{"compound": "NbVO5", "space_group": "Pnma", "method": "DFT (PBEsol)", "average volume per atom [Å3/atom]": 16.5}
{"compound": "Li2CdSiSe3Te", "space_group": "Cm", "method": "DFT (PBEsol)", "aggregate shear-wave velocity VS [km s⁻¹]": 1.774, "Debye temperature from elastic constants [K]": 203.1}
{"compound": "ScIn3GaN5", "space_group": "R3m", "method": "r²SCAN+rVV10", "ΔHf [eV per atom]": -0.55}
{"compound": "MgTa2O6", "space_group": "Imm2", "method": "DFT (PBEsol)", "remark": "without LO-TO splitting", "highest-frequency Γ mode without LO–TO splitting [cm⁻¹]": 924}
{"compound": "Ba3Ca2SnS6", "space_group": "C2", "system": "at the lattice parameters of Ba3Pb2SnS6", "method": "DFT (r2SCAN)", "remark": "without LO-TO splitting", "highest-frequency Γ mode without LO–TO splitting [cm⁻¹]": 244}
{"compound": "CaZnGa2", "space_group": "R-3m", "method": "r²SCAN-L", "theoretical band-gap energy [eV]": 0.00}
{"compound": "Zr4In", "space_group": "I4/m", "method": "optB88-vdW", "electronic density of states near the Fermi level (within about 0.4 eV) [states/eV per atom]": 1.172}
{"compound": "LiAlSi2O6", "space_group": "C222", "method": "hybrid DFT (HSE06)", "average volume per atom [Å3/atom]": 13.0, "lab value": "LiAlSi2O6 (C2/c): volume 9.74 Å³/atom (diffraction)"}
{"compound": "ordered Hf0.5Ti1.5SiC3", "space_group": "P3m1", "system": "under biaxial strain of +1.5% in the (0001) plane", "method": "DFT (PBEsol)", "total energy per atom referenced to zero strain [meV per atom]": 5.486, "mean in-plane stress σ∥ (positive = tensile) [GPa]": 4.622}
{"compound": "Cs2ZnCl4", "space_group": "I4/mmm", "method": "PBEsol+D3(BJ)", "frequency of the lowest Γ-point optical mode (negative values denote imaginary frequencies) [cm⁻¹]": 51.23}
{"compound": "CrB-type ZrSi", "method": "DFT (PBEsol)", "electronic density of states near the Fermi level (within about 0.2 eV) [states/eV per atom]": 0.280}
{"compound": "BeCuP", "space_group": "R-3m", "method": "DFT (PBEsol)", "Debye temperature from elastic constants [K]": 508.1}
{"compound": "ordered In0.25Ga0.25Al0.5N", "space_group": "I-42m", "method": "PET-OMat-S (machine-learned potential)", "frequency of the lowest Γ-point optical mode (negative values denote imaginary frequencies) [cm⁻¹]": 171.5}
{"compound": "NbRuSi", "space_group": "P-6m2", "system": "under biaxial strain of +2% in the (10-10) plane", "method": "DFT (r2SCAN)", "remark": "without LO-TO splitting", "highest-frequency Γ mode without LO–TO splitting [cm⁻¹]": 371}
{"compound": "Nb2VS3", "space_group": "R32", "method": "PET-OMAD-S (machine-learned potential)", "average volume per atom [Å3/atom]": 14.5}
{"compound": "1T-MoTe2", "space_group": "P-3m1", "system": "on the lattice of VTe2", "method": "r²SCAN+rVV10", "electronic density of states near the Fermi level (within about 0.2 eV) [states/eV per atom]": 0.514, "Fermi velocity averaged over the Fermi surface [10⁵ m/s]": 2.407}
{"compound": "wurtzite BP", "system": "-1.6% uniaxial deformation along [0001]", "method": "DFT (PBEsol)", "average volume per atom [Å3/atom]": 11.4, "lab value": "unstrained BP (F-43m): volume 11.68 Å³/atom (diffraction)"}
{"compound": "ordered In0.5Ga0.5Te", "space_group": "I4/mcm", "method": "DFT (r2SCAN)", "remark": "doubtful: this method may have relaxed the cell to another structure than the given one", "average volume per atom [Å3/atom]": 31.4}
{"compound": "MgPtSn", "space_group": "F-43m", "method": "r²SCAN+SOC", "ΔHf [eV per atom]": -0.71}
{"compound": "SrAu2MgSn", "space_group": "I-4m2", "method": "hybrid DFT (HSE06)", "C33 [GPa]": 88.96, "C44 [GPa]": 22.82, "Poisson's ratio (Hill)": 0.348, "longitudinal acoustic velocity (polycrystalline average) [km s⁻¹]": 3.272, "aggregate shear-wave velocity VS [km s⁻¹]": 1.579, "Debye temperature from elastic constants [K]": 182.0}
{"compound": "ZrTiPt", "space_group": "Imma", "method": "OFR2", "remark": "doubtful: it includes the strain energy of another functional's geometry", "ΔHf [eV per atom]": -0.80}
{"compound": "SrSi2-type BaSi2", "system": "(111) in-plane biaxial strain of +2%, no out-of-plane cell relaxation", "method": "MACE-MPA-0 (machine-learned potential)", "total energy per atom referenced to zero strain [meV per atom]": 8.160, "mean in-plane stress σ∥ (positive = tensile) [GPa]": 2.423}
{"compound": "ordered MgS0.8Te0.2", "space_group": "I-4m2", "method": "r²SCAN+D3(BJ)", "orientationally averaged effective hole mass (harmonic average) [m₀]": 0.626}
{"compound": "BaTa2O6", "space_group": "P-31m", "system": "under biaxial strain of +1.6% in the (0001) plane", "method": "DFT (r2SCAN)", "relative change in the (0001) interplanar spacing [%]": -1.688}
{"compound": "Ta5Ru3", "space_group": "Cmmm", "method": "SCAN", "average volume per atom [Å3/atom]": 15.8}
{"compound": "PbCdSn2Se4", "space_group": "Pmmm", "system": "[100], [010] shear strain component = +3.38%", "method": "DFT (r2SCAN)", "remark": "without LO-TO splitting", "highest-frequency Γ mode without LO–TO splitting [cm⁻¹]": 149}
{"compound": "MnCo2Zn4", "space_group": "R-3m", "method": "LDA+SOC", "total magnetic moment per atom [μB/atom]": 0.56}
{"compound": "Ca2Al2S5", "space_group": "Ima2", "method": "DFT (PBEsol)", "frequency of the lowest Γ-point optical mode (negative values denote imaginary frequencies) [cm⁻¹]": 55.14, "mean electronic dielectric constant ε∞": 5.813, "isotropically averaged refractive index n(λ → ∞)": 2.411}
{"compound": "Hf2WGa3", "space_group": "R-3m", "method": "DFT (LDA)", "ΔHf [eV per atom]": -0.38}
{"compound": "MoNi3", "space_group": "Pm-3n", "method": "DFT (r2SCAN)", "bulk elastic modulus [GPa]": 248}
{"compound": "TiW2Nb3C3", "space_group": "R3", "method": "DFT (LDA)", "electronic density of states near the Fermi level (within about 0.2 eV) [states/eV per atom]": 0.428}
{"compound": "Ga5N4P", "space_group": "Imm2", "method": "GFN1-xTB (tight binding)", "frequency of the lowest Γ-point optical mode (negative values denote imaginary frequencies) [cm⁻¹]": 74.30}